{"formula": "Al2Si2O7", "case": "(010) film, about 12 Å thick (on the ordered crystal's own axes)", "xc": "DFT-LDA", "ionization potential [eV]": 7.86}
{"formula": "tetragonal hafnium tantalum carbide (HfTa4C5)", "sg": "I4/m", "case": "B-for-C substitution (next to 2 Hf and 4 Ta), substitution level 1/15", "xc": "WC", "density of states within about 0.4 eV of the Fermi level [states/eV per atom]": 0.296}
{"formula": "YHf2Zn6", "sg": "P6/mmm", "case": "neutral Y-on-Zn antisite, 27-atom cell, from the pure elements", "xc": "DFT-LDA", "remark": "doubtful: it includes the strain energy of another functional's geometry", "formation energy [eV]": 1.67}
{"formula": "distorted-rutile NbO2", "sg": "I4_1/a", "case": "neutral interstitial H, cell size N_atoms = 48", "xc": "r²SCAN", "largest shift of a host atom [Å]": 0.401}
{"formula": "rhombohedral SrZn2In intermetallic", "sg": "R3m", "xc": "GGA-PBEsol", "elastic constant C13 [GPa]": 26.68, "elastic constant C33 [GPa]": 60.81, "elastic constant C44 [GPa]": 24.13, "Poisson's ratio (Hill average)": 0.255, "longitudinal speed of sound in a polycrystal [km/s]": 3.743, "transverse speed of sound in a polycrystal [km/s]": 2.147}
{"formula": "monoclinic ZrTiSe3Te", "sg": "Pm", "case": "neutral Te antisite on the Ti site (next to 6 Se), cell size N_atoms = 24", "xc": "rVV10", "density of states within about 0.4 eV of the Fermi level [states/eV per atom]": 0.311}
{"formula": "rhombohedral V6Fe7 intermetallic", "sg": "R-3m", "xc": "PBEsol+DMFT", "largest lasting moment of a d shell in the paramagnet [μB]": 0.683, "largest instantaneous moment of a d shell [μB]": 2.017, "mass enhancement of the quasiparticles": 1.720}
{"formula": "monoclinic niobium arsenide (NbAs2)", "sg": "C2/m", "xc": "GGA-PBEsol", "formation energy [eV per atom]": -0.60}
{"formula": "orthorhombic mercury selenide (HgSe)", "sg": "Pmn2_1", "experimental value": "HgSe (F-43m): volume 28.15 Å³/atom (diffraction)", "xc": "r²SCAN", "volume [Å³ per atom]": 27.6}
{"formula": "MnNi3", "sg": "R-3m", "case": "(0001) surface, 10.1 Å film", "xc": "r²SCAN", "density of states within about 0.2 eV of the Fermi level [states/eV per atom]": 0.700, "spin polarisation near the Fermi level [%]": -45.91, "largest spin moment on one atom [μB]": 3.896}
{"formula": "tetragonal Nb4N3", "case": "Pb-for-Nb substitution (5-fold site), substitution level 1/20", "xc": "HSE", "substitution energy [eV]": 6.09}
{"formula": "orthorhombic BeH2O2", "sg": "P2_12_12_1", "case": "B-for-Be substitution, substitution level 1/8", "xc": "MACE-MPA-0 (machine-learned potential)", "substitution energy [eV]": 1.07}
{"formula": "tetragonal Y2ScZn intermetallic", "sg": "P4mm", "case": "neutral Zn self-interstitial, cell size N_atoms = 32", "xc": "HSE", "density of states within about 0.4 eV of the Fermi level [states/eV per atom]": 0.823}
{"formula": "triclinic In5Ga3Te3Se5", "sg": "P1", "case": "neutral Se-site vacancy (site 1 of 5), cell size N_atoms = 32", "xc": "DFT-LDA", "calculated widest gap near the Fermi level [eV]": 0.392, "calculated gap between filled and empty levels [eV]": 0.392}
{"formula": "RuPt4Cu2Al", "sg": "P4/mmm", "case": "neutral Al-on-Ru antisite, 32-atom cell", "xc": "HSE", "density of states within about 0.4 eV of the Fermi level [states/eV per atom]": 0.489}
{"formula": "triclinic ordered Cs0.25Rb0.75Hg", "sg": "P1", "xc": "PET-MAD-S 1.6 (machine-learned potential)", "bulk modulus [GPa]": 9}
{"formula": "hexagonal lithium barium phosphide (LiBaP)", "sg": "P-6m2", "case": "(11-20) surface, 13.1 Å thick", "xc": "r²SCAN", "mean distance to the nearest neighbour [Å]": 2.688, "distance between the film's outermost nuclei [Å]": 11.26, "shortest distance between two atoms [Å]": 2.352}
{"formula": "(001)-oriented orthorhombic TaAsTe surface", "sg": "Immm", "case": "6.4 Å thick", "xc": "HSE", "work function [eV]": 4.88}
{"formula": "(100)-oriented orthorhombic Ga3N2P surface", "sg": "Imm2", "case": "6.8 Å thick", "xc": "GGA-PBEsol", "electron affinity [eV]": 3.94}
{"formula": "MgCd4Te5", "sg": "R3m", "case": "Sb substituting for Te (site 4 of 5), 1 in 20", "xc": "r²SCAN", "lattice constant a [Å]": 4.612, "lattice constant c [Å]": 56.87, "mean distance from the doped site to its 4 nearest neighbours [Å]": 2.796, "change in volume per atom [%]": -0.130}
{"formula": "orthorhombic tantalum niobium carbide (Ta2NbC3)", "sg": "Cmcm", "case": "(001) surface, 6.7 Å thick", "xc": "DFT-LDA", "remark": "doubtful: it includes the strain energy of another functional's geometry", "surface energy [J/m²]": 2.15}
{"formula": "tetragonal CoPd4Al5 intermetallic", "sg": "P4/mmm", "xc": "GGA-PBEsol", "formation energy [eV per atom]": -0.83}
{"formula": "Nb8CN4", "sg": "P4/mmm", "case": "P substituting for N, 25% P", "xc": "DFT-LDA", "density of states within about 0.4 eV of the Fermi level [states/eV per atom]": 0.665}
{"formula": "triclinic Sn6Te4S5", "sg": "P1", "xc": "rev-vdW-DF2", "volume [Å³ per atom]": 27.3}